Computed values

LiAg2Sb (space group Fm-3m) by DFT-PBEsol (remark: without LO-TO splitting) => top optical phonon 251 cm-1
cubic MnZn (space group Pm-3m, #221) by BLYP (remark: without LO-TO splitting) => top optical phonon 197 cm-1
zinc blende ZnS, uniaxial strain ε = -1% along [111] by DFT-PBEsol (remark: without LO-TO splitting) => top optical phonon 284 cm-1; vs experiment: unstrained ZnS (F-43m): highest zone-centre phonon = 277 cm⁻¹ (Raman scattering at room temperature)
cubic trinickel silicide (space group Pm-3m, #221), +2% biaxial strain in (001), no Poisson relaxation by GFN1-xTB (tight binding) (remark: without LO-TO splitting) => top optical phonon 147 cm-1
rhombohedral CdZnAsI (space group R3m, #160), -1% biaxial strain parallel to (0001) by DFT-PBEsol (remark: without LO-TO splitting) => top optical phonon 253 cm-1
tetragonal SrVPb2 (space group I4/mmm, #139) by PET-OMat-S (machine-learned potential) (remark: without LO-TO splitting) => top optical phonon 186 cm-1
rhombohedral InAlBi2 (space group R-3m, #166) by MACE-MPA-0 (machine-learned potential) (remark: without LO-TO splitting) => top optical phonon 174 cm-1
rutile tin dioxide by DFT (LDA) (remark: without LO-TO splitting) => top optical phonon 744 cm-1; vs experiment: highest zone-centre phonon = 779.2 cm⁻¹ (rutile, powder, Raman)